{"compound": "ZrTa₃N₄", "space_group": "R3̄m", "system": "under 2 GPa", "method": "PET-OMAD-S (machine-learned potential)", "average volume per atom [Å³ per atom]": 10.7}
{"compound": "KLiSe", "space_group": "P4/nmm", "system": "+1.6% [100] uniaxial strain, lateral dimensions fixed", "method": "r2SCAN+D3(BJ)", "strain energy [meV per atom]": 1.052, "uniaxial stress σ (positive in tension) [GPa]": 0.875}
{"compound": "EuH₂ (europium dihydride)", "space_group": "Pnma", "method": "DFT (PBEsol)", "maximum first-shell H–neighbour separation r_max [angstrom]": 2.905}
{"compound": "FeAg", "space_group": "P4/mmm", "method": "DFT (PBE)", "remark": "without LO-TO splitting", "highest-frequency Γ mode without LO–TO splitting [cm⁻¹]": 212}
{"compound": "A-site-ordered perovskite CaCu₃Mn₄O₁₂", "method": "PET-OMat-S (machine-learned potential)", "average volume per atom [Å³ per atom]": 10.1, "lab value": "volume 9.49 Å³/atom (diffraction)"}
{"compound": "PbVS₃", "space_group": "Pm3̄m", "method": "r2SCAN+rVV10", "remark": "doubtful: it includes the strain energy of another functional's geometry", "heat of formation [eV atom⁻¹]": -0.64}
{"compound": "Ba₄VRuO₈", "space_group": "P4/mmm", "method": "PBE+U", "total magnetic moment per atom [Bohr magnetons per atom]": 0.00}
{"compound": "Ni2Pd", "space_group": "P-3m1", "method": "SevenNet-l3i5 (machine-learned potential)", "elastic tensor component C44 [GPa]": 54.03, "Poisson's ratio from the Hill-averaged bulk and shear moduli": 0.336, "polycrystalline longitudinal sound velocity [km/s]": 5.153, "polycrystalline shear wave velocity [km/s]": 2.563, "Debye characteristic temperature from elastic data [K]": 367.3}
{"compound": "Ga2PAs", "space_group": "P3m1", "system": "on the lattice of Al2PAs", "method": "DFT (PBEsol)", "mean nearest-neighbour distance [angstrom]": 2.392, "mean bond length between the Ga site and its 4 nearest neighbours [angstrom]": 2.413}
{"compound": "CdHg2ZnTe4", "space_group": "Pmm2", "system": "+1.2% uniaxial strain along [001]", "method": "r2SCAN meta-GGA", "strain energy [meV per atom]": 0.441, "uniaxial stress σ (positive in tension) [GPa]": 0.332}
{"compound": "Al4PAs2Sb", "space_group": "R3m", "system": "-0.5% uniaxial strain along [0001]", "method": "B3LYP", "calculated lowest direct bandgap [eV]": 1.982}
{"compound": "CsInO₂", "space_group": "P6₃/mmc", "system": "under 8 GPa", "method": "DFT (PBEsol)", "relative volume change [%]": -6.947}
{"compound": "ordered GaSe₀.₅S₀.₅", "space_group": "P3̄m1", "method": "PET-OMAD-S+D3(BJ) (machine-learned potential)", "frequency of the lowest Γ-point optical mode (negative values denote imaginary frequencies) [cm⁻¹]": 24.99}
{"compound": "ordered Ge₀.₃Si₀.₇", "space_group": "Cm", "system": "-0.8% strain applied along the [010] axis", "method": "RPBE", "conduction-band effective mass [m0]": 0.26}
{"compound": "CuPt-ordered In₀.₅Ga₀.₅Sb", "system": "-2.4% strain applied along the [0001] axis", "method": "DFT (PBE)", "average volume per atom [Å³ per atom]": 32.8}
{"compound": "InGaAl₂S₅O", "space_group": "P1", "method": "DFT (PBEsol)", "average volume per atom [Å³ per atom]": 18.7}
{"compound": "WGeSi", "space_group": "Cm", "system": "+3% uniaxial strain along [010]", "method": "DFT-LDA", "average volume per atom [Å³ per atom]": 14.2}
{"compound": "Hf₅MoC₄", "space_group": "P3̄m1", "method": "DFT (PBEsol)", "lattice parameter a [angstrom]": 3.225, "c lattice constant [angstrom]": 15.96, "crystal density [g/cc]": 11.97, "mean nearest-neighbour distance [angstrom]": 2.201, "d_min(C–first shell) [angstrom]": 2.174, "maximum first-shell C–neighbour separation r_max [angstrom]": 2.318}
{"compound": "GeSi2C2Sn", "space_group": "Imm2", "method": "r2SCAN meta-GGA", "average volume per atom [Å³ per atom]": 14.8}
{"compound": "Fe₃CoPdNi₇", "space_group": "Pmm2", "system": "biaxially strained by +1.5% in the (001) plane", "method": "EAM (force field)", "strain energy [meV per atom]": 1.880, "mean in-plane normal stress in the tension-positive convention [GPa]": 1.607}
{"compound": "ZnGeH₆", "space_group": "Imma", "method": "revPBE+D3", "remark": "doubtful: it includes the strain energy of another functional's geometry", "heat of formation [eV atom⁻¹]": 0.35}
{"compound": "NiPt", "space_group": "Pm3̄m", "method": "DFT-LDA", "remark": "doubtful: it includes the strain energy of another functional's geometry", "structural energy difference relative to the P2 form [meV per atom]": 35.31}
{"compound": "Si₇Ge₃Sn₄", "space_group": "Imm2", "method": "PET-OMat-S (machine-learned potential)", "bulk modulus K [GPa]": 60}
{"compound": "berlinite AlPO4", "space_group": "P3221", "method": "HSE06@PBE", "calculated lowest direct bandgap [eV]": 7.573}
{"compound": "ordered Ta₀.₅Nb₀.₅C", "space_group": "Cm", "method": "PET-OMat-S (machine-learned potential)", "heat of formation [eV atom⁻¹]": -0.59}
{"compound": "AgCuSn₂", "space_group": "Pnnm", "method": "WC", "heat of formation [eV atom⁻¹]": 0.06}
{"compound": "LiNi₃Cu₃Ge", "space_group": "Amm2", "method": "MACE-MPA-0 (machine-learned potential)", "bulk modulus K [GPa]": 126}
{"compound": "HfZr₃AlN₃", "space_group": "P6̄m2", "method": "PET-OMAD-S (machine-learned potential)", "remark": "without LO-TO splitting", "highest-frequency Γ mode without LO–TO splitting [cm⁻¹]": 563}
{"compound": "LiPF₆ (lithium hexafluorophosphate)", "space_group": "R3̄", "system": "+3% equibiaxial strain in (0001), other strain components zero", "method": "PBE+D4", "strain energy [meV per atom]": 0.713, "mean in-plane normal stress in the tension-positive convention [GPa]": 1.142}
{"compound": "SrAg₂Zn₂", "space_group": "I4/mmm", "method": "revPBE", "remark": "doubtful: it relaxed to a cell whose proportions differ from the given one's by over 8%", "heat of formation [eV atom⁻¹]": -0.22}
{"compound": "ordered CuAlSe₁.₅Te₀.₅", "space_group": "C2", "system": "+0.8% strain applied along the [100] axis", "method": "DFT (PBE)", "lattice parameter a [angstrom]": 12.81, "cell length b [angstrom]": 5.740, "c lattice constant [angstrom]": 5.762, "crystal density [g/cc]": 4.774, "mean nearest-neighbour distance [angstrom]": 2.462, "d_min(Al–first shell) [angstrom]": 2.440}
{"compound": "Sn2Si4C5Ge", "space_group": "Pm", "system": "-2.4% uniaxial strain along [100]", "method": "r2SCAN meta-GGA", "average volume per atom [Å³ per atom]": 13.1}